Calculated properties

Q: What does PBEsol give for Ta₂Ni₂Sn (Cmmm)?
A: The mean atomic volume is 15.2 Å^3/atom.

Q: What does SevenNet-l3i5 (machine-learned potential) give for Ga₄CO₄ (I4̄)?
A: The mean atomic volume is 13.5 Å^3/atom.

Q: What does LAK give for alpha-PbO2-type GeO₂?
A: The mean atomic volume is 9.3 Å^3/atom.
Measurements on GeO2 (P42/mnm) find a volume of 9.26 Å³/atom (diffraction).

Task: estimate the LDA result for PtSe2 (Fd-3m).
Answer: mean atomic volume 22.7 Å^3/atom
As measured, PtSe2 (P-3m1) has a volume of 20.18 Å³/atom (diffraction).